First-principles data

r²SCAN+rVV10 run on LiNbS2 [R3m, rhombohedral] finished: V/N = 15.7 Å³/atom [expt.: LiNbS2 (P63/mmc): volume 15.49 Å³/atom (diffraction)]